Calculated properties

Sr₃Sb₂O₄Te₂ in R3̄m was studied in MACE-MPA-0+D3(BJ) (machine-learned potential), where its frequency of the lowest Γ-point optical mode (negative values denote imaginary frequencies) equals -58.23 cm⁻¹.
Ca6SnSiO2 in P4/mmm was studied in SevenNet-l3i5 (machine-learned potential), where its G_Hill equals 34.75 GPa, its VRH-averaged elastic modulus E equals 87.68 GPa, its elastic stiffness constant C11 equals 111.0 GPa, its elastic stiffness constant C12 equals 32.84 GPa, its elastic stiffness constant C13 equals 40.59 GPa and its elastic stiffness constant C33 equals 101.5 GPa.
ilmenite-type zinc tin trioxide was studied in DFT-HSE06, where its theoretical electronic band gap equals 3.37 eV. In the lab, it shows a band gap of 3.7 eV (powder, optical absorption).
Within WC, GaNi₂S₃ in Cm (atomic ordering with Imm2 symmetry) is found to have a N(E) within ~0.4 eV of EF of 0.828 states/eV per atom.
Zr₃S₄Te₂ in C2/m was studied in DFT-r2SCAN (remark: doubtful: it includes the strain energy of another functional's geometry), where its enthalpy of formation equals -1.55 eV per atom.
Within r2SCAN+D3(BJ)-ATM, C₂Cl₁₆Si₆ in P1̄ (remark: doubtful) is found to have an effective mass of electrons of 1.44 m_0.
Al3Sc2In2N7 in I4/mmm (+0.75% biaxial strain in the (001) plane) was studied in LAK, where its theoretical electronic band gap equals 1.23 eV.
TiZr₄ScGe₄ in P4/m was studied in HISS+SOC, where its theoretical electronic band gap equals 0.00 eV.
Within DFT-r2SCAN, SnBa in P6₃/mmc is found to have an enthalpy of formation of -0.59 eV per atom.
CuAgS₂ in P2₁/c was studied in LAK (remark: doubtful: it includes the strain energy of another functional's geometry), where its enthalpy of formation equals -0.17 eV per atom.
Within DFT-r2SCAN, La₂AsPO₈ in I4̄ (+2% uniaxial deformation along [100]) is found to have an atomic volume of 12.9 Å³/atom.
AgZr₂Hf in P4/mmm ((110) plane strained biaxially by +2%) was studied in OFR2, where its atomic volume equals 21.2 Å³/atom.
Within r2SCAN+D3(BJ), samarium disulfide in P4/nmm (remark: doubtful: differences from other cells or methods may come from unequal k-meshes, smearings or other settings) is found to have a DOS spin polarization near EF of 88.39 %.
SrBaO₂ in P6̄m2 (-1% uniaxial deformation along [112̄0]) was studied in HSE06@PBE, where its theoretical minimum direct energy gap equals 4.467 eV.
Within DFT (LDA), Pd₄MnSc₅ in P4/mmm (magnetic ordering: ferromagnetic) is found to have an atomic volume of 16.3 Å³/atom.
Within WC, Ba3GaO in Pm-3m is found to have a N(E) within ~0.2 eV of EF of 0.923 states/eV per atom, a G_Hill of 18.44 GPa, a VRH-averaged elastic modulus E of 47.81 GPa, an elastic stiffness constant C11 of 66.20 GPa, an elastic stiffness constant C12 of 25.60 GPa and an elastic stiffness constant C44 of 17.29 GPa.
Within DFT-HSE06, BaCF in C2/m (+3% shear, axes [100] and [010]) is found to have an effective mass of electrons of 0.86 m_0.
ZnZrF6 in P-31c (on the lattice of ZnTiF6) was studied in SevenNet-0 (machine-learned potential), where its elastic stiffness constant C44 equals 35.15 GPa, its Poisson's ratio (Voigt–Reuss–Hill average) equals 0.268, its longitudinal wave velocity of the polycrystalline aggregate equals 4.237 km s⁻¹, its polycrystalline transverse sound velocity equals 2.384 km s⁻¹ and its Debye temperature from elastic constants equals 332.3 K.
Hf4ZrRh in P4/mmm (-0.5% uniaxial strain along [001]) was studied in DFT (LDA), where its reflectivity R(λ = 589 nm) equals 56.17 %, its optical constant n at 589 nm equals 3.252, its extinction coefficient at 589 nm equals 3.406, its optical constant n at 193 nm equals 1.199 and its extinction coefficient at 193 nm equals 2.294.
Within GFN1-xTB (tight binding), face-centered cubic elemental rhodium (-1% uniaxial deformation along [110]) is found to have an atomic volume of 14.2 Å³/atom. When unstrained Rh (Fm-3m) is measured, the volume is 13.75 Å³/atom (diffraction).
Within DFT-HSE06, FeIr4 in C2/m (-3% biaxial strain in the (001) plane, other dimensions held) is found to have a theoretical electronic band gap of 0.00 eV.
Ni₂PtFe₆ in P3̄m1 was studied in DFT-PBEsol, where its atomic volume equals 11.8 Å³/atom.
Ga₆ScY in P4/mmm was studied in WC, where its N(E) within ~0.2 eV of EF equals 0.396 states/eV per atom.
Within DFT-r2SCAN, BiSn₂SbS₅ in Cmc2₁ is found to have a theoretical electronic band gap of 0.29 eV.
Within SevenNet-l3i5 (machine-learned potential), Ag₃Lu₂Y in P4/mmm is found to have a G_Hill of 23.17 GPa, a VRH-averaged elastic modulus E of 62.65 GPa, an elastic stiffness constant C11 of 91.34 GPa, an elastic stiffness constant C12 of 59.95 GPa, an elastic stiffness constant C13 of 60.45 GPa and an elastic stiffness constant C33 of 91.13 GPa.
KCoSe2 in C2/c was studied in vdW-DF-C09 (remark: not the ground state), where its N(E) within ~0.2 eV of EF equals 0.903 states/eV per atom and its maximum site-projected spin moment equals 0.679 μ_B.
PtGa in Pm-3m was studied in GW (G0W0 from PBEsol), where its N(E) within ~0.2 eV of EF equals 0.424 states/eV per atom and its mean Fermi velocity ⟨vF⟩ equals 8.261 10⁵ m/s.
Within DFT-HSE06, fcc metallic silver ((110) plane strained biaxially by -1.5%) is found to have an atomic volume of 17.6 Å³/atom. In experiments on unstrained Ag (Fm-3m), the volume is 17.05 Å³/atom (293 K, diffraction).
Within DFT-HSE06, GaCu₂PtSc₄ in R3̄m is found to have a theoretical electronic band gap of 0.00 eV.
Within DFT-PBEsol, Sn₃Ge₂C₇ in P3m1 is found to have a N(E) within ~0.4 eV of EF of 0.079 states/eV per atom.
Within DFT (LDA), Tl₄SrBaTe₄ in P2/m (remark: doubtful: it includes the strain energy of another functional's geometry) is found to have an enthalpy of formation of -0.81 eV per atom.
Mg4CdHgZn2Se8 in Pm was studied in DFT-PBEsol, where its atomic volume equals 25.8 Å³/atom.